First-principles data

Formula & Space group & System & Theory & Remark & Result & experiment \\
\hline
orthorhombic WMo2 & Fmmm, No. 69 & (010)-oriented surface, 8.9-Å-thick slab & DFT (LDA) & - & work function Φ 4.99 eV & - \\
hexagonal NbWAlC & P-6m2, No. 187 & V_W (q = 0) center, 32-atom cell, μ_i = μ_i(pure element) & PET-MAD-S 1.6 (machine-learned potential) & - & E_form 1.53 eV & - \\
TiNbO4 & Cmmm & (100) surface, 13.2 Å film & DFT (r2SCAN) & - & surface formation energy 0.78 J/m^2 & - \\
rhombohedral AgGaSbCl & R3m, No. 160 & (11-20)-oriented surface, 4.4-Å-thick slab & HSE06+D3(BJ) & - & theoretical direct band gap 2.891 eV & - \\
orthorhombic NbWMo2S8 & Pmm2, No. 25 & - & LAK & doubtful & D(E) averaged from about 0.4 eV below to about 0.4 eV above E_F 0.221 states/eV per atom & - \\
rhombohedral K4TaNb3S12 & R3m, No. 160 & - & MS2 & doubtful: the cell and its end members may not have kept one structure & E_mix (ref. KNbS3 and KTaS3, both R3m) -0.211 meV/atom & - \\
tetragonal Hf2Ti2VN5 & I4mm, No. 107 & - & SevenNet-0 (machine-learned potential) & - & bulk modulus K 273 GPa & - \\
tetragonal SrRuO3 & I4/mcm, No. 140 & - & DFT-PBEsol & - & cell length a 5.482 Å; cell length c 7.904 Å; density 6.620 g cm⁻³; nearest-neighbor distance averaged over all atoms 2.084 Å; average distance from Sr to its 12 nearest neighbors 2.767 Å & SrRuO3 (orthorhombic, Pnma): density 6.484 g/cm³ \\
alpha-Si3N4 & P31c & C substituting for N (site 2 of 4), 1 in 16 & RPBE & doubtful & net spin magnetisation per cell 0.500 Bohr magnetons; largest on-site spin moment 0.272 Bohr magnetons & - \\
NaCl-type CaSe & - & (110)-oriented surface, 12.5-Å-thick slab & MS2 & - & electron affinity χ 2.23 eV & CaSe (Fm-3m): electron affinity 2.32 eV (temperature dependence of conductivity and thermionic emission) \\
trigonal LaY & P3m1, No. 156 & (11-20)-oriented surface, 7.4-Å-thick slab & DFT-PBE & - & surface formation energy 0.90 J/m^2 & - \\
hexagonal-diamond Ge & P6_3/mmc, No. 194 & (10-10)-oriented surface, 10.4 Å thick hydrogen-passivated film & hybrid DFT (HSE06) & - & VBM depth below vacuum 4.68 eV & - \\
YPbPS & P4/mmm & - & DFT-PBEsol & without LO-TO splitting & highest phonon wavenumber at q = 0 (without LO–TO splitting) 215 cm-1 & - \\
CoPt2Ni & Pmmm & (110) surface, 8.6 Å film & BLYP & - & work function Φ 4.75 eV & - \\
hexagonal CoCu & P-6m2, No. 187 & - & optB86b-vdW & - & magnetic moment per atom 0.76 μB/atom & - \\
orthorhombic IrCo2 & Immm, No. 71 & - & DFT-PBEsol & doubtful & mean atomic volume 11.4 A^3/atom & - \\
TiFeB2 & Pmn21 & - & DFT-PBE & not the ground state & D(E) averaged from about 0.2 eV below to about 0.2 eV above E_F 0.559 states/eV per atom; spin polarization near the Fermi level 3.29 %; largest on-site spin moment 1.364 Bohr magnetons & - \\
trigonal Mg3Zn2CdTe6 & P31m, No. 157 & (10-10)-oriented surface, 20.1-Å-thick slab & DFT (r2SCAN) & - & nearest-neighbor distance averaged over all atoms 2.691 Å; slab thickness d between the centres of the outermost atoms 18.49 Å; smallest interatomic separation 2.571 Å & - \\
Cr2O2BrCl & - & isolated sheet & revPBE & - & magnetic moment per atom 1.00 μB/atom & - \\
trigonal VSi2 & P3_112, No. 151 & As_Si center, sublattice concentration 1/18 & DFT (r2SCAN) & - & cell length a 4.544 Å; cell length c 6.339 Å; average distance from the dopant site to its 10 nearest neighbors 2.595 Å; change in cell volume per atom 0.821 % & - \\
monoclinic Te5Se & C2, No. 5 & (100)-oriented surface, 17.5-Å-thick slab & DFT (LDA) & doubtful: it includes the strain energy of another functional's geometry & surface formation energy 0.72 J/m^2 & - \\
orthorhombic WMo3Se8 & Pmm2, No. 25 & - & DFT-PBE & - & theoretical max. energy gap near E_F 0.768 eV; theoretical energy gap between occupied and unoccupied states 0.768 eV & - \\
trigonal GaAlNP & P3m1, No. 156 & Al_Ga (q = 0) center, 36-atom cell, μ_i = μ_i(pure element) & DFT (r2SCAN) & doubtful: it includes the strain energy of another functional's geometry & E_form -1.29 eV & - \\
orthorhombic WP & - & (100)-oriented surface, 11.4-Å-thick slab & DFT-PBEsol & - & D(E) averaged from about 0.2 eV below to about 0.2 eV above E_F 0.469 states/eV per atom & - \\
orthorhombic W2Mo & Fmmm, No. 69 & - & DFT (r2SCAN) & - & mean atomic volume 15.9 A^3/atom & - \\
hexagonal SnSSe & P6_3mc, No. 186 & isolated sheet, layer count 4 & HSEsol & doubtful & electron affinity χ 5.83 eV & - \\
hexagonal NaIn2 & P6/mmm, No. 191 & V_Na (q = 0) center, supercell of 36 atoms & DFT-PBE & - & average outward displacement of the defect's nearest neighbors -0.077 Å; displacement d_max of the most displaced host atom 0.255 Å & - \\
hawleyite (CdS) & - & - & PBE+D4 & - & CBM effective mass 0.12 m_e & CdS (phase not stated): electron mass 0.2 m_e (isotropic) \\
orthorhombic Ge3Si3N8 & Imm2, No. 44 & V_N (q = 0) center (site 2 of 4), 28-atom cell, μ_i = μ_i(pure element) & PET-MAD-S 1.6 (machine-learned potential) & - & E_form 2.69 eV & - \\
orthorhombic SbVTe4 & Pmn2_1, No. 31 & (100)-oriented surface, 7.2-Å-thick slab & DFT-PBEsol & - & D(E) averaged from about 0.2 eV below to about 0.2 eV above E_F 0.598 states/eV per atom & - \\
rhombohedral WRu & R-3m, No. 166 & - & DFT-PBEsol & - & formation energy per atom 0.15 eV/atom & - \\
CdI2-type HfS2 & - & isolated sheet, layer count 3 & DFT (LDA) & - & CBM effective mass 0.42 m_e & - \\